Calculated properties

PBE+D3(BJ) gives AuBiCl4 (space group #65) (remark: without LO-TO splitting) a top zone-centre optical mode of 269 cm⁻¹.
r²SCAN predicts that RbTl2CrO3 (space group #62) has a net magnetic moment μ of 0.42 μB per atom.
GLLB-SC predicts that GeSi3 (space group P3m1) has an electron effective mass of 0.28 m_0.
optB88-vdW predicts that Sc2CdS4 (space group Fd-3m) has a cell volume per atom of 22.5 Å³/atom.
MACE-MPA-0 (machine-learned potential) gives WSnS4 (space group #74) a formation energy of -0.41 eV atom⁻¹.
r²SCAN gives KAg2Cl3 (space group #71) (at the lattice parameters of KNa2Cl3) (remark: without LO-TO splitting) a top zone-centre optical mode of 224 cm⁻¹.
LDA gives ZrGeO4 (space group #31) (+1.5% equibiaxial strain in (100)) a hole effective mass (harmonic mean over directions) of 1.867 m_0.
PET-MAD-S 1.6 (machine-learned potential) gives Hf4Zr4C3N5 (space group #8) a formation energy of -1.69 eV atom⁻¹.
RPBE+D3 predicts that CdCuO2 (space group #156) (+2.4% axial strain along [0001] at fixed cross-section) has a net magnetic moment μ of 0.18 μB per atom.
r²SCAN predicts that Tl2CrI6O18 (space group R-3) has a net magnetic moment μ of 0.07 μB per atom.
LDA predicts that Zr2CN (space group #123) has an average DOS within approximately ±0.4 eV of the Fermi level of 0.255 states/eV per atom.
PBEsol+D3 gives Cs2PbO3 (space group #36) (remark: doubtful) a hole effective mass (harmonic mean over directions) of 2.906 m_0.
HSE06@PBE predicts that CsLiTa2O6 (space group R3m) has a computed lowest direct bandgap of 4.484 eV.
PBEsol predicts that 15R-ZnS (+2.25% shear, axes [11-20] and [1-100]) has a ⟨dNN⟩ of 2.316 angstrom, a minimum first-shell distance around Zn of 2.316 angstrom and a longest center-to-vertex distance in the Zn coordination polyhedron of 2.325 angstrom.
LDA gives CuPS2 (space group #62) (remark: doubtful: the gap is so narrow that the bands may be inverted) an electron effective mass of 0.35 m_0.
PBEsol predicts that CoNiSb6 (space group #12) has an average DOS within approximately ±0.4 eV of the Fermi level of 0.410 states/eV per atom.
PBEsol+D3(BJ) gives cubic CsSnCl3 a Poisson's ratio (Hill) of 0.326, a polycrystalline longitudinal sound velocity of 3.439 km s⁻¹, a vt (polycrystal) of 1.747 km s⁻¹ and a Debye temperature (elastic) of 182.4 K.
LDA predicts that a two-dimensional crystal of ordered In0.5Ga0.5S has an electron effective mass of 0.21 m_0.
Experiment gives SnSe2 (P-3m1) a smallest direct gap of 1.62 eV (optical measurement). GW (G₀W₀@PBE) predicts that 1T-SnSe2 (space group P-3m1) has a computed lowest direct bandgap of 1.331 eV.
PBEsol predicts that CdZnSnO4 (space group #51) has an electron effective mass of 0.15 m_0.
GFN1-xTB (tight binding) gives NbW6 (space group Fmmm) (-2% uniaxial strain along [100]) a cell volume per atom of 16.8 Å³/atom.
LDA predicts that hcp Sn (remark: doubtful) has an average vF of 11.34 10⁵ m/s.
PBEsol gives K2Hg2BiSb (space group #187) (under 3 GPa) an a-axis length of 4.834 angstrom, a crystallographic density Dx of 7.452 g/cm^3, a ⟨dNN⟩ of 3.042 angstrom, a minimum first-shell distance around Sb of 2.791 angstrom, a longest center-to-vertex distance in the Sb coordination polyhedron of 2.791 angstrom and a relative volume variation of -14.42 %.
rSCAN predicts that a sheet of FeGaO2I2 (remark: doubtful) has an electron affinity χ of 5.07 eV.